First-principles data

At the r²SCAN level, a random alloy of Lu1.5In0.5Si2O7 [C2/m] shows a volume of 12 Å3/atom. At the r²SCAN level, a random alloy of ScNb0.1Ta0.9O4 [P2/c] shows a volume of 12 Å3/atom. According to r2SCAN+rVV10, SrAl2Br8 [P2/c, #13] has a volume of 32 Å3/atom. According to r2SCAN+rVV10, a disordered solid solution of Mn0.5Pb0.5S [Fm-3m, #225] (remark: The cell didn't keep the structure that is given, since its atoms lie 0.36 Å (rms) from their sites, so its values are those of a distorted form) has a volume of 22 Å3/atom. At the r2SCAN+U level, a disordered solid solution of Ru0.25Cr0.75O2 [P42/mnm, #136] shows a volume of 10 Å3/atom. According to r2SCAN+rVV10, Tl2SrGeO4 [Pmn21, #31] has a volume of 20 Å3/atom. At the r2SCAN+rVV10 level, a disordered solid solution of CdSe0.75S0.25 [P63mc, #186] shows a volume of 28 Å3/atom. According to r²SCAN, Lu2Sn2O7 [Fd-3m, #227] has a volume of 12 Å3/atom. According to r²SCAN, Ca6AgAu2 [Immm, #71] has a volume of 30 Å3/atom. At the r2SCAN+rVV10 level, a disordered solid solution of CuGa0.5Al0.5Te2 [I-42d, #122] shows a volume of 27 Å3/atom. According to r2SCAN+rVV10, BaSr3Ni [I4mm, #107] has a volume of 45 Å3/atom. At the r2SCAN+rVV10 level, 3R-MoSeS shows a volume of 19 Å3/atom. According to r²SCAN, a disordered solid solution of SrTb0.5Sc1.5S4 [Pnma, #62] has a volume of 22 Å3/atom. At the r²SCAN level, a disordered solid solution of Zr0.5Hf1.5CuSb3 [P-4m2, #115] shows a volume of 22 Å3/atom. At the r²SCAN level, Sc2ZrN2 [Immm] shows a volume of 14 Å3/atom. According to r2SCAN+rVV10, SnTe [Pnma] has a volume of 32 Å3/atom. In the lab, SnTe (Fm-3m) shows a volume of 31.11 Å³/atom (diffraction).